Simulation summary

compound; space group; case; measured; functional; remark; result
YSiCl; Cmcm, No. 63; -; -; r2SCAN+rVV10; -; calculated E_gap 0.00 eV
BaLa3Ga5Al; Amm2, No. 38; -; -; r²SCAN; -; "calculated density 5.62 g cm⁻³; E_compound − E_competing phases 54 meV per atom; E_coh per atom 3.81 eV/atom; DOS at E_F 0.52 per eV per atom"
Lu2NI2F; P-4m2, No. 115; -; -; r2SCAN+rVV10; -; net spin moment 0.00 μB per atom
Heusler ScCu2Al; -; (331) surface; -; r2SCAN+rVV10; -; γ_surf 1.91 J m⁻²
PbTiO4; P2/c, No. 13; -; -; r2SCAN+rVV10; -; formation energy from the elements -2.20 eV/atom
Na3BaAcO4; P1, No. 1; -; -; r²SCAN; -; net spin moment 0.00 μB per atom
ScRe2; P63/mmc; -; -; GGA-PBE; -; net spin moment 0.00 μB per atom
Tl3OBr; P6_3/mmc, No. 194; -; -; HSE06+D3; -; mean atomic volume 26.0 Å³/atom
thorium oxysulfide; P4/nmm, No. 129; -; density = 8.78 g/cm³ (PbFCl type, X-ray density); r²SCAN; -; "calculated density 8.68 g cm⁻³; E_compound − E_competing phases -103 meV per atom; E_coh per atom 7.27 eV/atom"
Li3AgRe4O8F16; Pmm2; -; -; HSE06; -; calculated E_gap 2.12 eV
thallium(III) chloride; Pnnm, No. 58; (011) surface; -; r2SCAN+rVV10; -; "ionization energy calculated with the slab's functional 8.23 eV; electron affinity (EA) from the exchange-correlation functional used for the slab 6.52 eV"
solid solution of 26 mol% AlN in GaN, Mg-doped at a level of 10^15 cm⁻³, grown under hydrogen (10^0 bar, 800 °C, anion share 1) and thermally annealed at 800 °C; -; -; -; HSE (33% exact exchange); hydrogen from H2 or its compound with the anion, whichever gives it the lower chemical potential; thermal ionisation energy of the acceptor 0.577 eV
Ba4Pd11Cd2H2; R-3m; -; -; r²SCAN; -; "calculated density 8.53 g cm⁻³; E_compound − E_competing phases 43 meV per atom; E_coh per atom 3.67 eV/atom; DOS at E_F 0.29 per eV per atom"
GaAs: the GaAs(110) surface with 1 O, 1 S and 2 H added, structure cdd21f; -; -; -; r²SCAN; -; energy referenced to the starting point -1.75 eV
CuAlO2 doped to 10^20.6 cm⁻³ with magnesium, grown at 1070 °C in 10^0 bar of hydrogen with anion and copper shares of 0.7 and 1 respectively, and subsequently annealed at 600 °C; -; -; -; r2SCAN; "hydrogen from H2 or its compound with the anion, whichever gives it the lower chemical potential; in holes, at the solubility limit"; log₁₀ of the upper limit on doping in cm⁻³ 20.66
La2Ni5C3; P4/mbm; -; volume = 13.98 Å³/atom (diffraction); r²SCAN; -; mean atomic volume 13.8 Å³/atom
BaLuPt2; P2_1/m, No. 11; -; -; r²SCAN; -; "calculated density 11.72 g cm⁻³; E_compound − E_competing phases 45 meV per atom; E_coh per atom 5.52 eV/atom; DOS at E_F 0.46 per eV per atom"
Pt2Al3; P-3m1; -; Pt2Al3 (phase not stated): density = 9.862 g/cm³ (phase stable below 1794 K, X-ray); r²SCAN; -; "calculated density 9.82 g cm⁻³; E_compound − E_competing phases -59 meV per atom; E_coh per atom 5.51 eV/atom; DOS at E_F 0.17 per eV per atom"
potassium lanthanum fluoride; P4/mmm, No. 123; -; -; r²SCAN; -; "calculated density 4.11 g cm⁻³; E_compound − E_competing phases 18 meV per atom; E_coh per atom 5.38 eV/atom"
ErFe2Si2; I4/mmm, No. 139; -; -; r²SCAN; -; formation energy from the elements -0.58 eV/atom
PbAs2O6; P-31m, No. 162; -; -; DD-r2SCANH with spin-orbit coupling; -; calculated E_gap 4.65 eV
BaHfN2; P4/nmm, No. 129; -; -; r²SCAN; -; formation energy from the elements -1.57 eV/atom
MgCd2I6; P-31m; -; -; r2SCAN+rVV10; -; formation energy from the elements -0.88 eV/atom
P-doped (10^18.8 cm⁻³) ZnTe alloyed with 10% CdTe and grown at 1000 °C with an anion share of 0.1; -; -; -; HSE (33% exact exchange) defect energies in mass action; -; "log10 of the hole concentration in cm⁻³ 18.79; base-10 logarithm of the compensating charge per cubic centimeter 17.26; dopant supersaturation -0.398 eV"